crystal, space group, case, functional, remark, result, lab value
BaIn2Te3Se, C2, -, DFT-PBEsol, -, static dielectric constant 14.1, -
calcium niobium nitride Ca₃NbN₃, Cmcm, -, PET-OMat-S (machine-learned potential), -, volume 17.3 Å³/atom, -
intermetallic Ti₂Pt₃, C2/m, -, DFT-PBEsol, -, formation energy -0.92 eV/atom, -
intermetallic PtCu, P4/nmm, on the lattice of PtAu, WC, -, calculated band gap 0.00 eV, -
vanadium antimonide VSb₂, I4/mcm, -1% biaxial strain in the (110) plane, DFT (r2SCAN), -, volume 19.8 Å³/atom, "unstrained VSb2 (I4/mcm): volume 20.18 Å³/atom (293 K, diffraction)"
hafnium tin oxide HfSnO, P3m1, -, r2SCAN+rVV10, -, density of states within about 0.2 eV of the Fermi level 0.259 states/eV per atom; mean Fermi velocity 8.001 10⁵ m/s, -
Cs₂HgGeSe₄, I4̄2m, -1.2% uniaxial strain along [110], DFT (LDA), -, volume 29.7 Å³/atom, -
monoclinic InNbO₄, -, +4.5% shear strain between [100] and [010], PET-MAD-S 1.6 (machine-learned potential), without LO-TO splitting, highest zone-center phonon 784 cm-1, "unstrained InNbO4 (P2/c): highest zone-centre phonon 817 cm⁻¹ (powder, Raman spectroscopy)"
intermetallic Mg₂ZnGa₅, Cmmm, -, DFT-PBEsol, -, lowest optical phonon at the zone centre (negative if imaginary) 36.97 cm⁻¹, -
thallium indium sulfide Tl₇InS₄, P3m1, -, DFT (r2SCAN), -, formation energy -0.44 eV/atom, -
KBrF₂, P6₃/mmc, -, BLYP, -, lowest optical phonon at the zone centre (negative if imaginary) 15.01 cm⁻¹, -
lead silicide Pb₃Si₅, I4̄2m, -, DFT-PBEsol, -, density of states within about 0.2 eV of the Fermi level 0.044 states/eV per atom; shear modulus (Hill average) 33.11 GPa; Young's modulus (Hill average) 82.97 GPa; elastic constant C11 87.39 GPa; elastic constant C12 39.87 GPa; elastic constant C13 40.62 GPa, -
half-Heusler YPtSb, -, -, DFT-PBEsol, -, bulk modulus 110 GPa, -
fergusonite YTaO₄, C2/c, -, DFT-PBEsol, -, lowest optical phonon at the zone centre (negative if imaginary) 115.5 cm⁻¹, -
NiGaP, F-43m, -, DFT (r2SCAN), without LO-TO splitting, highest zone-center phonon 224 cm-1, -
SnGe₃S₈, P4̄, on the lattice of SnGe3Se8, hybrid DFT (HSE06), -, calculated smallest direct gap 3.382 eV, -